Computed values

AlInSeTe (space group P3m1), +1.6% (0001) biaxial strain; LDA; theoretical direct gap E$_g$,dir: 0.264 eV
ordered Cd$_{0.25}$Zn$_{0.75}$O (space group P3m1); HSE06@PBE; theoretical direct gap E$_g$,dir: 1.730 eV [experimental value: Cd0.25Zn0.75O (alloy, P63mc): band gap 2.46 eV (film, near-band-edge luminescence)]
ordered Zr$_{0.25}$Ti$_{0.75}$O$_2$ (space group Cm); r2SCAN+rVV10; theoretical direct gap E$_g$,dir: 3.013 eV
1T-hafnium diselenide (space group P$\bar{3}$m1); HSE06; theoretical direct gap E$_g$,dir: 2.147 eV [experimental value: smallest direct gap 2.02 eV (1T, reflectivity)]
rutile hafnium oxide (space group P4$_2$/mnm), (001) biaxial strain, ε$_∥$ = +3.6%, ε$_⊥$ = 0; HSE06@PBE; theoretical direct gap E$_g$,dir: 5.554 eV [experimental value: unstrained HfO2 (monoclinic, P21/c): smallest direct gap 5.61 eV (powder, 300 K, diffuse reflectance)]
TiSiN$_2$O (space group Cc), -1.2% (010) biaxial strain; B3LYP; theoretical direct gap E$_g$,dir: 4.192 eV
ordered AlAs$_{0.25}$P$_{0.75}$ (space group P$\bar{4}$3m), (111) biaxial strain, ε$_∥$ = +1.5%, ε$_⊥$ = 0; GLLB-SC; theoretical direct gap E$_g$,dir: 2.314 eV
Y2NBr3 (space group Ibam), at 4.5 GPa; PBE0@PBE; theoretical direct gap E$_g$,dir: 5.080 eV
zinc blende ZnS (space group F$\bar{4}$3m); PBEsol+U; theoretical direct gap E$_g$,dir: 2.222 eV [experimental value: band gap 3.66 eV (β)]
Pt3TeSSe4, sheet; SCAN; theoretical direct gap E$_g$,dir: 1.361 eV
wurtzite cadmium telluride (space group P6$_3$mc), initial space group Cmc21; B3LYP; theoretical direct gap E$_g$,dir: 1.655 eV [experimental value: CdTe (P63mc): band gap 1.47 eV (film, UV-Vis absorption)]
yttrium oxyselenide (space group P$\bar{3}$m1), under uniaxial strain of +2% in the [0001] direction, other dimensions fixed; HSE06@PBE; theoretical direct gap E$_g$,dir: 3.189 eV
AlGa$_2$P$_3$ (space group P3m1), under uniaxial strain of +2% in the [0001] direction, other dimensions fixed; PBE0@PBE; theoretical direct gap E$_g$,dir: 3.363 eV
zirconia (space group P4$_2$/nmc), at 6 gigapascals; HSE06; theoretical direct gap E$_g$,dir: 5.851 eV [experimental value: ZrO2 (tetragonal, P42/nmc): smallest direct gap 5.87 eV (film, nanostructure, 5 nm layers in Al2O3 nanolaminate, Al2O3 absorption subtracted, optical transmission and reflection)]
Cs2Ag2TiS4 (space group P42/mcm); PBEsol; theoretical direct gap E$_g$,dir: 1.837 eV
ordered Mg$_{0.75}$Cd$_{0.25}$O (space group Pm$\bar{3}$m); GW (G0W0 from PBEsol); theoretical direct gap E$_g$,dir: 4.934 eV